When unstrained WSi2 (I4/mmm) is measured, the volume is 13.48 Å³/atom (diffraction). DFT-PBEsol predicts that tetragonal tungsten disilicide (ε_biax = -1% in the (001) plane) has a volume of 13 Å³ per atom. PET-OMAD-S+D3(BJ) (machine-learned potential) predicts that monoclinic SnSi2O6 (space group C2) has a volume of 13 Å³ per atom.